{"formula": "Ca3In2O6", "sg": "C2/m, #12", "xc": "r2SCAN", "E_f [eV per atom]": -2.55}
{"formula": "InGaTeO6", "sg": "P312, #149", "xc": "r²SCAN+rVV10", "E_f [eV per atom]": -1.68}
{"formula": "orthorhombic SrPbO3", "xc": "r2SCAN", "E_f [eV per atom]": -1.93, "experiment": "formation enthalpy -1.968 eV/atom (powder, 298.15 K, isoperibol solution calorimetry in 6M HCl)"}
{"formula": "Nb8P8HS8", "sg": "Cmmm, #65", "case": "treated as non-magnetic", "xc": "r2SCAN", "E_f [eV per atom]": -0.85}
{"formula": "AuTaS2", "sg": "P-6m2, #187", "xc": "PBE", "E_f [eV per atom]": -0.78}
{"formula": "Ba2Cu7S6", "sg": "Amm2", "xc": "r2SCAN", "E_f [eV per atom]": -0.85}
{"formula": "PtIn6Ga2O8", "sg": "Fm-3m", "xc": "r2SCAN", "E_f [eV per atom]": -1.67}
{"formula": "LaThAl3", "sg": "Cmcm, #63", "xc": "r2SCAN", "E_f [eV per atom]": -0.44}
{"formula": "PbInF7", "sg": "P21, #4", "xc": "r²SCAN+rVV10", "E_f [eV per atom]": -2.41}
{"formula": "KPt2B2H", "sg": "P4/mmm, #123", "xc": "r2SCAN", "E_f [eV per atom]": -0.29}
{"formula": "Ba(BrO3)2", "sg": "C2/c", "xc": "r2SCAN", "E_f [eV per atom]": -0.75, "experiment": "formation enthalpy -752.7 kJ/mol (compiled standard thermochemical table)"}
{"formula": "LaCdI", "sg": "R-3m, #166", "xc": "r²SCAN+rVV10", "E_f [eV per atom]": -0.96}
{"formula": "PtSe", "sg": "R-3m, #166", "xc": "r²SCAN+rVV10", "E_f [eV per atom]": -0.32}
{"formula": "Li2PtSn", "sg": "F-43m, #216", "xc": "r2SCAN", "E_f [eV per atom]": -0.69}
{"formula": "MoCrAl2B2", "sg": "Amm2", "xc": "r2SCAN", "E_f [eV per atom]": -0.38}
{"formula": "Nb2SnSb3", "sg": "Cm, #8", "xc": "r2SCAN", "E_f [eV per atom]": -0.24}
{"formula": "AcCuSi", "sg": "P63/mmc, #194", "xc": "r2SCAN", "E_f [eV per atom]": -0.59}
{"formula": "TiNbPt8", "sg": "Amm2, #38", "xc": "r2SCAN", "E_f [eV per atom]": -0.68}
{"formula": "Ba2Sb", "sg": "I4/mmm, #139", "xc": "r²SCAN+rVV10", "E_f [eV per atom]": -1.10}
{"formula": "LiMgRuGe", "sg": "F-43m, #216", "xc": "r2SCAN", "E_f [eV per atom]": -0.23}
{"formula": "ZrPd9H", "sg": "Amm2", "case": "no spin", "xc": "r2SCAN", "E_f [eV per atom]": -0.35}
{"formula": "Ba2Ag2O3", "sg": "C2/m", "xc": "r2SCAN", "E_f [eV per atom]": -1.66}
{"formula": "BiMn2O6", "sg": "P-31m", "xc": "r2SCAN", "E_f [eV per atom]": -1.74}
{"formula": "ScNiGa4H", "sg": "Cmcm, #63", "case": "treated as non-magnetic", "xc": "r2SCAN", "E_f [eV per atom]": -0.32}